DFT results

| crystal | space group | functional | average volume per atom [Å³/atom] | measured |
|---|---|---|---|---|
| MgCoWCl7 | P2/c, #13 | r2SCAN+U+rVV10 | 26 | - |
| TlLaTe2 | R3m, #160 | r2SCAN | 39 | - |
| LiBaBi | P63/mmc, #194 | r2SCAN+rVV10 | 33 | - |
| Ca2Zr3O8 | C2/m, #12 | r2SCAN | 14 | - |
| AgFePt2O6 | Cmmm | r2SCAN+U | 12 | - |
| KFe2F6 | Cmmm, #65 | r2SCAN | 14 | - |
| NaMnCrF6 | R3, #146 | PBE | 14 | NaMnCrF6 (P321): volume = 12.98 Å³/atom (diffraction) |
| LiCrO(SO4) | P-1, #2 | r2SCAN+U | 11 | - |